Simulation summary

crystal  symmetry  system  observed  method  volume per atom [Å^3/atom]
Cs₂O₇S₂  Imm2, orthorhombic  -  -  r²SCAN  20.4
U2Co2Sn  Pbam  -  -  r²SCAN  18.8
SrMnCu2As2  P4/nmm  -  -  r²SCAN  19.2
Ge₂K₃Rh₆Sb₄  I4/mmm, tetragonal  -  -  GGA-PBEsol  23.1
Li₅Cu₁₀Al₂Si₃ (lithium copper aluminum silicide)  I4/mmm, tetragonal  -  -  r²SCAN  11.9
intermetallic Sc₂OsRh  Fm3̄m, cubic  -  -  r²SCAN  16.4
cubic Cl₃CsSr  -  -  -  r2SCAN+rVV10  35.6
RaBa₂Br₆ (radium barium bromide)  P6̄2m, hexagonal  -  -  r2SCAN+rVV10  34.4
KCuScSe₃ (potassium copper scandium selenide)  Cmcm, orthorhombic  -  -  r2SCAN+rVV10  23.7
cubic CuLaO₃  -  -  CuLaO3 (P4/mmm): volume = 11.59 Å³/atom (diffraction)  HSE  11.3
MnCrO₃ (manganese chromium oxide)  Cc, monoclinic  -  -  r²SCAN  9.8
NaFeCl₄ (sodium iron chloride)  P2₁/c, monoclinic  -  NaFeCl4 (P212121): volume = 26.45 Å³/atom (diffraction)  r2SCAN+U+rVV10  22.7
Pb₂CuMoO₆ (lead copper molybdenum oxide)  P1̄, triclinic  -  -  r²SCAN  17.1
KPt2Zn2B  P4/mmm  no spin  -  r²SCAN  17.6
As₂K₅N₉O₄  P1, triclinic  -  -  r2SCAN+rVV10  17.2
Cs₂CuTaSe₄ (cesium copper tantalum selenide)  Fddd, orthorhombic  -  -  r2SCAN+rVV10  33.0
CeLuO3  Pnma  -  -  r²SCAN  14.4
ScSi  Pm-3m  -  -  GGA-PBE  18.3
FeCoSi₂ (iron cobalt silicide)  P2₁, monoclinic  -  -  GGA-PBE  11.0
PtSnTe (platinum tin telluride)  Pca2₁, orthorhombic  -  -  r2SCAN+rVV10  23.1
CoF₂·2H₂O  C2/m, monoclinic  -  -  r2SCAN+rVV10  8.1
BiClO₂Sr  Cmcm, orthorhombic  -  -  r2SCAN+rVV10  19.6
Mg₂CoH₇ (magnesium cobalt hydride)  Fm3̄m, cubic  -  -  GGA-PBE  6.7
Co₂F₇ (cobalt fluoride)  P1̄, triclinic  -  -  r2SCAN+U  12.3